Simulation summary

PBEsol predicts that Fe₃Ni₂ in No. 166 has a net magnetization of 1.82 μB per atom. When Fe0.6Ni0.4 (alloy, Fm-3m) is measured, the saturation moment per atom is 1.82 μB.

PBEsol predicts that a 2D sheet of MnPS₃ (remark: not the ground state) has a net magnetization of 0.91 μB per atom.

LDA predicts that CrAlO₂Cl₂ in No. 25 has a net magnetization of 0.50 μB per atom.

vdW-DF-cx gives the (110) surface of FeCo₂Ni in No. 123 (film thickness 5.2 Å) a net magnetization of 1.72 μB per atom.

rev-vdW-DF2 gives Fe₃Sn in No. 225 a net magnetization of 1.49 μB per atom. In the lab, Fe3Sn (P63/mmc) shows a net moment of 1.7 μB/atom (at 2 K, by SQUID magnetometry, on a single crystal).

PBE predicts that the (110) surface of C1b MnCoSb (film thickness 4.1 Å) has a net magnetization of 1.01 μB per atom.

r2SCAN predicts that CoH in Fm-3m has a net magnetization of 0.68 μB per atom.

r2SCAN gives the (100) surface of ramsdellite MnO₂ in No. 62 (film thickness 13.6 Å) (remark: not the ground state) a net magnetization of 1.00 μB per atom.

PBE predicts that LiCo₃Fe₃SiGe₃ in No. 160 has a net magnetization of 0.54 μB per atom.

PBE predicts that MnRuO3 in R3c has a net magnetization of 0.60 μB per atom.

PBE predicts that Ir₂Ni in No. 164 has a net magnetization of 0.07 μB per atom.

PBE gives Ni3Pd in Pmmn a net magnetization of 0.58 μB per atom. In the lab, Ni0.75Pd0.25 (alloy, Fm-3m) shows a saturation moment per atom of 0.59 μB.